When aluminum nitride (AlN) is calculated with DFT (LDA), the volume per atom is 10 Å3/atom. In experiments on it, the volume is 10.43 Å³/atom (diffraction). We ran PET-MAD-S 1.6+D3(BJ) (machine-learned potential) on Sb2STe2 [R3m] (+1% biaxial strain in the (0001) plane) and found that its lowest Γ-point phonon frequency excluding acoustic modes (imaginary reported as negative) is 49.78 cm^-1.